tetragonal Cs₂CuAuI₆ [I4/mmm] | PET-OMat-S+D3(BJ) (machine-learned potential) | E_form -0.97 eV atom⁻¹
orthorhombic Sc₅Sb₄Se [Immm], neutral selenium-on-antimony antisite (site 1 of 2), supercell of 30 atoms | DFT-LDA | DOS within ~0.4 eV of EF 0.377 states/eV per atom
trigonal AlPSiS [P3m1], nanosheet, 1 ML | HSE06+D3 | calculated minimum vertical band gap 3.196 eV | directional harmonic mean hole mass ⟨1/mh*⟩⁻¹ 2.191 m_e
monoclinic Si₅Ge₄Sn [Cm] | RS-DDH | calculated largest gap near EF 0.613 eV | calculated E_LUMO − E_HOMO 0.613 eV
monoclinic AgBi₂Se₃Cl(010) slab [P2₁/m], 6.1 Å thick film | DFT-LDA (remark: doubtful: it includes the strain energy of another functional's geometry) | surface energy γ 0.59 J m⁻²
PbHfO3 [R-3] | DFT (r2SCAN) | mean atomic volume 17.4 Å³/atom [measured: PbHfO3 (Pbam): volume = 14.12 Å³/atom (diffraction)]
tetragonal Ca₂IrCuN [P4/mmm], neutral interstitial boron, supercell of 30 atoms | SG4 | DOS within ~0.4 eV of EF 0.337 states/eV per atom
cubic Sr₃NBi [Pm3̄m], substitutional arsenic on the nitrogen site, 1 out of 7 | hybrid DFT (HSE06) | calculated largest gap near EF 0.853 eV | calculated E_LUMO − E_HOMO 0.853 eV [measured: Sr3NBi (Pm-3m): optical gap = 0.89 eV (at an unstated temperature, by diffuse reflectance, on a powder)]
tetragonal MgY₄Ga₃ [P4/mmm], substitutional cadmium on the magnesium site, 1 out of 4 | r2SCAN+SOC (remark: doubtful: it includes the strain energy of another functional's geometry) | substitution energy E_sub -0.59 eV
La2CoPdC [P4/mmm], Zn substituting for Pd, 1 in 6 | DFT (r2SCAN) | DOS within ~0.4 eV of EF 0.518 states/eV per atom
cubic Fe₃Al [Fm3̄m], substitutional germanium on the aluminum site, 1 out of 8 | DFT-LDA | DOS within ~0.4 eV of EF 1.120 states/eV per atom | spin polarisation near the Fermi level -20.09 % | maximum spin magnetic moment on a single atom 2.351 Bohr magnetons
Ni3AgSn3 [Cm], (010) surface, 8.2 Å film | hybrid DFT (HSE06) | calculated energy band gap 0.00 eV
orthorhombic TiV₂Ir [Ama2] | PET-OMAD-S (machine-learned potential) | incompressibility 206 GPa
tetragonal Cs₅AgBr₄(110) slab [I4/mmm], 10.8 Å thick film | DFT (r2SCAN) | ionisation energy 3.62 eV
monoclinic NbW₃Mo₆ [P2₁/m] | DFT (PBEsol) | frequency of the lowest Γ-point optical mode (negative values denote imaginary frequencies) 112.2 cm-1
tetragonal TiIr₄Al₅(110) slab [P4/mmm], 8.3 Å thick film | DFT (r2SCAN) | average nearest-neighbor distance 2.553 angstrom | film thickness (nucleus to nucleus) 6.650 angstrom | shortest interatomic distance 2.495 angstrom